Simulation summary

formula  space group  system  functional  remark  result  measured
MgGeN2  P21/c  -  HSE06  -  lattice constant a 5.510 Å; lattice constant b 6.485 Å; lattice constant c 5.507 Å; density 4.221 g/cm³; mean distance to the nearest neighbour 1.899 Å; β of the conventional cell 92.02 °  MgGeN2 (Pna21): density 4.41 g/cm³ (X-ray density, X-ray powder diffraction)
Ti6Al7  R-3m  -  r²SCAN  -  lattice constant a 5.135 Å; lattice constant c 27.39 Å  -
Ga<sub>8</sub>N<sub>3</sub>P<sub>3</sub>Sb<sub>2</sub>  Cm  iron at the gallium position (FeGa) (site 3 of 8), 12.5% Fe  r²SCAN  -  lattice constant a 24.45 Å; lattice constant b 3.560 Å; lattice constant c 7.088 Å; mean distance from the doped site to its 2 nearest neighbours 2.001 Å; change in volume per atom -3.610 %  -
hcp Au  -  -  r²SCAN  -  lattice constant a 2.892 Å; lattice constant c 4.868 Å; density 18.55 g/cm³; mean distance to the nearest neighbour 2.892 Å; mean distance from Au to its 12 nearest neighbours 2.922 Å  a = 2.9, c = 4.88 Å (diffraction); Au (ccp, Fm-3m): density 19.32 g/cm³ (293 K)
LuFe<sub>4</sub>Ge<sub>2</sub>  P4<sub>2</sub>/mnm  -  PBEsol  -  lattice constant a 7.033 Å; lattice constant c 3.755 Å; density 9.721 g/cm³; mean distance to the nearest neighbour 2.402 Å; shortest distance between two atoms 2.321 Å  a = 7.199, c = 3.866 Å (polycrystal, 60 K, neutron powder diffraction)
Sr<sub>3</sub>Al<sub>2</sub>Si<sub>2</sub>  C2/m  germanium at the aluminum position (GeAl), 1 in 10  r²SCAN  -  lattice constant a 6.404 Å; lattice constant b 19.14 Å; lattice constant c 4.189 Å; mean distance from the doped site to its 3 nearest neighbours 2.526 Å; change in volume per atom -0.755 %  -
SrPd<sub>2</sub>Al  P6<sub>3</sub>/mmc  -  r²SCAN  -  lattice constant a 4.346 Å; lattice constant c 10.79 Å  -
Mg3ZnAl  C2/m  -  r²SCAN  -  lattice constant a 10.43 Å; lattice constant b 4.535 Å; lattice constant c 8.440 Å; density 2.757 g/cm³; mean distance to the nearest neighbour 2.743 Å; β of the conventional cell 93.83 °  -
MgIn<sub>4</sub>Ga<sub>4</sub>  I4/mmm  -  r²SCAN  -  lattice constant a 9.097 Å; lattice constant c 4.764 Å  -
Ta<sub>2</sub>O<sub>5</sub>  Cmmm  selenium at the oxygen position (SeO) (site 3 of 3), 3.33% Se  HSE06  -  lattice constant a 3.815 Å; lattice constant b 13.23 Å; lattice constant c 3.820 Å; mean distance from the doped site to its 2 nearest neighbours 2.566 Å; change in volume per atom 0.328 %  -
Ti<sub>2</sub>HgCl<sub>4</sub>  P-1  selenium at the chlorine position (SeCl) (site 2 of 2), 1 in 16  rVV10  -  lattice constant a 3.309 Å; lattice constant b 5.913 Å; lattice constant c 9.158 Å; mean distance from the doped site to its 3 nearest neighbours 2.575 Å; change in volume per atom 1.092 %  -
W3MoS8  P-6m2  -  r2SCAN+D3(BJ)  -  lattice constant a 3.169 Å; lattice constant c 24.75 Å  -
NpO<sub>2</sub>  Fm-3m  -  PBEsol  -  lattice constant a 5.327 Å  a = 5.436 Å (fluorite)
Hg<sub>3</sub>SSe<sub>2</sub>  Cmc2<sub>1</sub>  chlorine at the selenium position (ClSe), 8.33% Cl  r²SCAN  -  lattice constant a 12.98 Å; lattice constant b 7.488 Å; lattice constant c 7.089 Å; mean distance from the doped site to its 4 nearest neighbours 2.951 Å; change in volume per atom 1.241 %  -
Hf<sub>2</sub>PtGa<sub>2</sub>  C2/m  -  r²SCAN  -  lattice constant a 10.05 Å; lattice constant b 4.082 Å; lattice constant c 9.646 Å  -
C14 Laves phase NbCo<sub>2</sub>  -  iridium at the cobalt position (IrCo) (site 1 of 2), 1 in 24  r²SCAN  -  lattice constant a 4.794 Å; lattice constant c 7.958 Å; mean distance from the doped site to its 6 nearest neighbours 2.504 Å; change in volume per atom 0.790 %  -
CsCl-type TiRu  -  molybdenum at the ruthenium position (MoRu), 1 in 16  r²SCAN  -  lattice constant a 3.071 Å; mean distance from the doped site to its 8 nearest neighbours 2.655 Å; change in volume per atom 0.420 %  -
ordered HfS<sub>0.2</sub>Se<sub>1.8</sub>  Cm  -  r2SCAN+D3(BJ)  -  lattice constant a 32.30 Å; lattice constant b 3.734 Å; lattice constant c 6.179 Å; density 7.290 g/cm³; mean distance to the nearest neighbour 2.633 Å; β of the conventional cell 90.08 °  -
LaYRhCu  -  (110)-cut slab, about 10 Å thick  PBEsol  -  lattice constant a 4.931 Å; lattice constant b 6.973 Å; mean distance to the nearest neighbour 2.764 Å; height between the outermost atoms 7.971 Å  -
Cu<sub>3</sub>Sn  -  (111)-cut slab, about 9 Å thick  PBEsol  -  lattice constant a 5.390 Å; mean distance to the nearest neighbour 2.600 Å; height between the outermost atoms 7.168 Å  -
Ba2BiTaO6  R-3  Zn substituting for Bi, 1 in 4  r²SCAN  -  lattice constant a 5.996 Å; lattice constant c 14.60 Å; mean distance from the doped site to its 6 nearest neighbours 2.224 Å; change in volume per atom -3.954 %  -
NpSeO<sub>5</sub>  -  nitrogen at the oxygen position (NO) (site 3 of 3) in a sheet, 10% N  PBEsol  -  lattice constant a 4.167 Å; lattice constant b 9.629 Å; height between the outermost atoms 3.442 Å; mean distance from the doped site to its nearest neighbour 1.719 Å; change in area per atom -0.915 %  -
Sc5S7  C2/m  O substituting for S (site 4 of 4), 1 in 21  r²SCAN  -  lattice constant a 11.95 Å; lattice constant b 3.547 Å; lattice constant c 11.13 Å; mean distance from the doped site to its 5 nearest neighbours 2.435 Å; change in volume per atom -1.593 %  -
KH4MnO2Cl3  P-1  -  r²SCAN  -  lattice constant a 6.392 Å; lattice constant b 6.898 Å; lattice constant c 9.260 Å  -
ScPt<sub>6</sub>In  P4/mmm  -  r²SCAN  -  lattice constant a 4.005 Å; lattice constant c 7.987 Å  -
GeBi2S2Te2  R3m  -  r2SCAN+rVV10  -  lattice constant a 4.122 Å; lattice constant c 40.31 Å  -
CaAgSeCl  R-3m  cadmium at the silver position (CdAg), 1 in 8  r2SCAN+D3(BJ)  -  lattice constant a 4.247 Å; lattice constant c 37.54 Å; mean distance from the doped site to its 7 nearest neighbours 2.866 Å; change in volume per atom 1.119 %  -
ZrNbW4  F-43m  Hf substituting for Zr, 1 in 4  r²SCAN  -  lattice constant a 7.547 Å; mean distance from the doped site to its 16 nearest neighbours 3.158 Å; change in volume per atom -0.221 %  -
CaF2  Pnma  Ti substituting for Ca, 1 in 8  r²SCAN  -  lattice constant a 5.910 Å; lattice constant b 3.551 Å; lattice constant c 6.980 Å; mean distance from the doped site to its 7 nearest neighbours 2.231 Å; change in volume per atom -1.083 %  -
MnFe4CoNi2  P2/m  -  PBEsol  doubtful  lattice constant a 4.293 Å; lattice constant b 2.456 Å; lattice constant c 8.169 Å  -
ordered MoP<sub>1.5</sub>As<sub>0.5</sub>  Cm  -  r²SCAN  -  lattice constant a 11.36 Å; lattice constant b 3.182 Å; lattice constant c 5.079 Å  -
V2Pt3Zn  P4/mmm  -  PBEsol  -  lattice constant a 2.710 Å; lattice constant c 11.28 Å; density 15.08 g/cm³; mean distance to the nearest neighbour 2.664 Å; shortest distance between two atoms 2.644 Å  -